Simulation summary

Task: estimate the SOGGA11 result for SrSn5 (space group P6/mmm) (remark: doubtful).
Answer: mean density of states in a window of roughly ±0.2 eV centred on EF 0.514 states/eV per atom

Q: What does DFT-r2SCAN give for trigonal Ru3CuAl2 (space group P3m1) (using the Ag3CuAl2 cell parameters)?
A: The mean distance to the closest neighbouring atom is 2.638 Å and the Ru-site bond length averaged over the 12 nearest neighbours is 2.770 Å.

Q: What does r²SCAN+rVV10 give for trigonal Cr2MoVN4 (space group P3m1) ((0001) biaxial strain, ε = +1.6%)?
A: The mean density of states in a window of roughly ±0.2 eV centred on EF is 0.528 states/eV per atom, the E(ε) − E(0) is 9.705 meV per atom and the mean in-plane stress σ∥ (positive = tensile) is 10.99 GPa.

Task: estimate the GW (G0W0@PBEsol) result for monoclinic Cu4SnSiS6 (space group Cm) ((001) biaxial strain, ε = -2.4%).
Answer: calculated Eg 0.91 eV
When unstrained Cu2Sn0.5Si0.5S3 (alloy, Cc) is measured, the band gap is 1.4 eV.

Task: estimate the DFT-PBEsol result for tetragonal Pd4ZnGaP (space group P4/mmm).
Answer: mean atomic volume 14.4 Å³ per atom

Q: What does DFT-HSE06 give for hexagonal MnNiGa (space group P6_3/mmc) (remark: doubtful)?
A: The mean atomic volume is 13.5 Å³ per atom.

Task: estimate the DFT-PBEsol result for rhombohedral Hg5S2Se2Te (space group R3m).
Answer: lowest optical-branch frequency at the BZ center (negative for an imaginary mode) 14.85 cm^-1

Task: estimate the DFT-HSE06 result for Ga2S3 (space group Imm2).
Answer: calculated Eg 2.64 eV
Experimentally, Ga2S3 (Cc) has a band gap of 2.8 eV.

Q: What does DFT (LDA) give for WC-type MoN (space group P-6m2) (remark: without LO-TO splitting)?
A: The highest optical phonon frequency at Γ is 521 cm^-1.

Q: What does DFT-r2SCAN give for tetragonal MgSeO4 (space group I-4) ((001) biaxial strain, ε = +0.75%) (remark: without LO-TO splitting)?
A: The highest optical phonon frequency at Γ is 916 cm^-1.

Q: What does DFT-HSE06 give for triclinic Zn2Ge2P2SbAs (space group P1)?
A: The maximum distance from Zn to its first-shell neighbors is 2.618 Å.

Q: What does DFT-PBEsol give for tetragonal Ca2AgIn (space group P4/mmm)?
A: The C33 is 50.14 GPa, the C44 is 32.99 GPa, the ν_VRH is 0.289, the polycrystalline longitudinal sound velocity is 3.695 km s⁻¹, the polycrystalline transverse sound velocity is 2.014 km s⁻¹ and the elastic Debye temperature θD is 226.4 K.